First-principles data

Ga4Te3Se in P3m1 (shear strain of +2.25% between the [0001] and [11-20] directions) was studied in DFT (LDA), where its total energy per atom referenced to zero strain equals 0.436 meV per atom and its τ_shear equals 0.219 GPa.
Within hybrid DFT (HSE06), ZnHg2MgTe4 in Pmm2 is found to have a heat of formation of -0.55 eV per atom.
Within DFT-PBEsol, KRbS5 in Cm is found to have a lowest q = 0 optical phonon frequency ν_opt (minus sign if imaginary) of 26.92 cm-1, an average electronic part of the relative permittivity of 3.700 and a mean long-wavelength refractive index of 1.923.
Within DD-RSH-CAM, TlAg2PBr6 in R-3 is found to have a theoretical electronic band gap of 3.19 eV.
Within DFT (r2SCAN), Sn2Ir2Mg in P-3m1 is found to have a cell parameter a of 4.470 Å, a lattice constant c of 5.433 Å, a D_calc of 11.41 g/cc, a mean nearest-neighbor separation of 2.688 Å, a smallest first-neighbour distance of tin of 2.674 Å and a maximum distance from Sn to its first-shell neighbors of 2.760 Å.
Within r2SCAN+D3(BJ)-ATM, In3Li in Pm-3m (remark: doubtful: the k-mesh, or the interpolation on it, may be too coarse) is found to have a mean density of states in a window of roughly ±0.2 eV centred on E_F of 0.398 states/eV per atom and an avg. Fermi velocity v_F of 11.77 10⁵ m/s.
Within HISS, NbBiO4 in Cmc2_1 is found to have an atomic volume of 13.7 Å³/atom. When NbBiO4 (P-1) is measured, the volume is 13.55 Å³/atom (diffraction).
ZnCdGe2SbP3 in P1 (external pressure of 8 GPa) was studied in DFT-PBEsol, where its atomic volume equals 20.8 Å³/atom.
AuPd3Fe2 in P4/mmm was studied in DFT-PBEsol, where its heat of formation equals -0.06 eV per atom.
Cu2MgGeTe4 in I-42m was studied in HISS, where its orientationally averaged effective hole mass (harmonic average) equals 0.241 m₀.
Al3NP2 in P3m1 (-3% biaxial strain parallel to (0001)) was studied in hybrid DFT (HSE06), where its cell parameter a equals 3.497 Å, its lattice constant c equals 9.088 Å, its D_calc equals 2.707 g/cc, its mean nearest-neighbor separation equals 2.104 Å, its smallest first-neighbour distance of aluminum equals 1.890 Å and its maximum distance from Al to its first-shell neighbors equals 2.338 Å.
Al8C2S7O in Cm was studied in hybrid DFT (HSE06), where its heat of formation equals -1.00 eV per atom.
Be3HgS3Te in R3m was studied in DFT (r2SCAN), where its mean density of states in a window of roughly ±0.2 eV centred on E_F equals 0.186 states/eV per atom.
Within TM, NiB in Pnma is found to have a heat of formation of -0.31 eV per atom. In the lab, NiB (orthorhombic, Cmcm) shows a formation enthalpy of -46.4 kJ/mol (298 K).
Within OFR2, NiIrV6 in Pm-3 is found to have an atomic volume of 12.9 Å³/atom.
Within PET-MAD-S 1.6 (machine-learned potential), BaSrMgB2S6 in Cm (-2% biaxial strain in the (100) plane) is found to have a total energy per atom referenced to zero strain of 6.259 meV per atom and a ⟨σ_∥⟩ (tension positive) of -2.367 GPa.
Within DFT-PBEsol, LaRu2In2B in P4/mmm (remark: without LO-TO splitting) is found to have a highest phonon wavenumber at q = 0 (without LO–TO splitting) of 488 cm-1.
LuTaO4 in I41/a was studied in DFT (LDA) (remark: doubtful: it includes the strain energy of another functional's geometry), where its heat of formation equals -3.60 eV per atom.
C49 HfSi2 in Cmcm was studied in r2SCAN+SOC, where its atomic volume equals 16.2 Å³/atom. In the lab, HfSi2 (Cmcm) shows a volume of 16.23 Å³/atom (diffraction).
Within DFT (r2SCAN), LuBaO6Br in P312 is found to have a theoretical electronic band gap of 1.60 eV.
Al3Ga5TeSe7 in P3m1 was studied in vdW-DF-cx, where its theoretical minimum direct band gap equals 0.546 eV.
AlGd3C in Pm-3m was studied in HSEsol, where its magnetization M equals 4.24 μ_B/atom.
HgPdTl2Br6 in C2/m (fixed Tl2PdHgCl6 cell) was studied in DFT-PBEsol, where its lowest q = 0 optical phonon frequency ν_opt (minus sign if imaginary) equals 30.03 cm-1.
Within DFT-PBEsol, PbCs2Cl2Br2 in I4/mmm is found to have a heat of formation of -1.64 eV per atom.
Within r2SCAN+SOC, ZnGa4P4S in R3m is found to have a heat of formation of -0.61 eV per atom.
NbRu2Cu in Fm-3m was studied in AM05+SOC, where its atomic volume equals 13.9 Å³/atom.
Cs2Cd2SSe2 in C2/m (+1% biaxial strain in the (100) plane) was studied in evGW@r2SCAN, where its theoretical electronic band gap equals 3.02 eV.
Within HSEsol, Hf4S3Se3Te2 in P3m1 is found to have a theoretical electronic band gap of 0.00 eV.
Zn2Ag4CaSr5 in C2/m was studied in SevenNet-0 (machine-learned potential), where its atomic volume equals 29.8 Å³/atom.
ZnSrC2O6 in R-3 (-0.75% biaxial strain parallel to (10-10)) was studied in DFT-PBEsol (remark: without LO-TO splitting), where its highest phonon wavenumber at q = 0 (without LO–TO splitting) equals 1409 cm-1.
Within DFT (r2SCAN), NaAlSi in P63/mmc is found to have a heat of formation of -0.05 eV per atom.
Within rMS-RPBEl, Zr6C2N in P-31m is found to have an atomic volume of 17.1 Å³/atom.